DFT results

compound, symmetry, functional, result, measured
Ag2WS4, I-42m, HSE, calculated smallest direct gap 2.48 eV, -
Bi2ZnO6, P42/mnm, HSE, calculated smallest direct gap 0.60 eV, optical gap = 1.53 eV (diffuse reflectance)
Hg2ZnBr6, C222, r2SCAN+rVV10, calculated smallest direct gap 2.08 eV, -
KH2Cl3, Pmmn, HSE, calculated smallest direct gap 7.18 eV, -
Pb2SnBr6, I4/mmm, HSE, calculated smallest direct gap 3.54 eV, -
CeTh2O6, P-3m1, HSE, calculated smallest direct gap 3.65 eV, -
ordered LiHg0.5Zn0.5Sb, P-4m2, HSE, calculated smallest direct gap 0.27 eV; D_calc 6.50 g/cm³, -
Ba2Al2WO8, P4bm, r²SCAN, calculated smallest direct gap 3.20 eV, -
beta-BiI, -, r2SCAN+rVV10, calculated smallest direct gap 0.98 eV, band gap = 0.14 eV (ARPES on cleaved)
PbCl2-type ThS2, Pnma, HSE, calculated smallest direct gap 1.77 eV; D_calc 7.35 g/cm³; energy above the convex hull of competing phases 16 meV/atom, density = 7.3 g/cm³ (pycnometry)
ordered Mg0.5Zn0.5Se2C2N2, P1, HSE, calculated smallest direct gap 4.35 eV, -
Na2NiTe2, Cmc21, HSE, calculated smallest direct gap 1.93 eV, -